{"compound": "ordered Sn0.5Ge0.25Si0.25S2", "space_group": "Cmm2", "method": "MACE-MPA-0 (machine-learned potential)", "remark": "without LO-TO splitting", "highest-frequency Γ mode without LO–TO splitting [1/cm]": 351}
{"compound": "ordered AgGa0.5Al0.5Te2", "space_group": "I-4", "method": "PET-OMat-S (machine-learned potential)", "remark": "without LO-TO splitting", "highest-frequency Γ mode without LO–TO splitting [1/cm]": 289}
{"compound": "Fe6CoNi", "space_group": "P4/mmm", "method": "EAM (force field)", "remark": "without LO-TO splitting", "highest-frequency Γ mode without LO–TO splitting [1/cm]": 315}
{"compound": "NiAs-type nickel sulphide", "method": "MACE-MPA-0 (machine-learned potential)", "remark": "without LO-TO splitting", "highest-frequency Γ mode without LO–TO splitting [1/cm]": 264, "experimental value": "NiS (R3m): highest zone-centre phonon 370 cm⁻¹ (Raman)"}
{"compound": "Pb3HgSe4", "space_group": "R-3m", "method": "GFN1-xTB (tight binding)", "remark": "without LO-TO splitting", "highest-frequency Γ mode without LO–TO splitting [1/cm]": 201}
{"compound": "TiNbSi4", "space_group": "F222", "method": "MACE-MPA-0 (machine-learned potential)", "remark": "without LO-TO splitting", "highest-frequency Γ mode without LO–TO splitting [1/cm]": 383}
{"compound": "AuMn", "space_group": "Pm-3m", "system": "using the VMn cell parameters", "method": "GGA-PBEsol", "remark": "without LO-TO splitting", "highest-frequency Γ mode without LO–TO splitting [1/cm]": 319}
{"compound": "lithium bromide", "system": "two-dimensional (2D) nanosheet, biaxially strained in plane by +1.6%", "method": "PBE+D4", "remark": "without LO-TO splitting", "highest-frequency Γ mode without LO–TO splitting [1/cm]": 320}
{"compound": "Pb2BiAsS6", "space_group": "C2/m", "method": "PET-OMat-S (machine-learned potential)", "remark": "without LO-TO splitting", "highest-frequency Γ mode without LO–TO splitting [1/cm]": 264}
{"compound": "GeSi13", "space_group": "R3m", "method": "GFN1-xTB (tight binding)", "remark": "without LO-TO splitting", "highest-frequency Γ mode without LO–TO splitting [1/cm]": 445}
{"compound": "ordered In0.5Ga0.5Sb", "space_group": "P3m1", "system": "-1% biaxial strain parallel to (0001)", "method": "GGA-PBEsol", "remark": "without LO-TO splitting", "highest-frequency Γ mode without LO–TO splitting [1/cm]": 207}
{"compound": "ordered InP0.25As0.5Sb0.25", "space_group": "R3m", "method": "GFN1-xTB (tight binding)", "remark": "without LO-TO splitting", "highest-frequency Γ mode without LO–TO splitting [1/cm]": 327}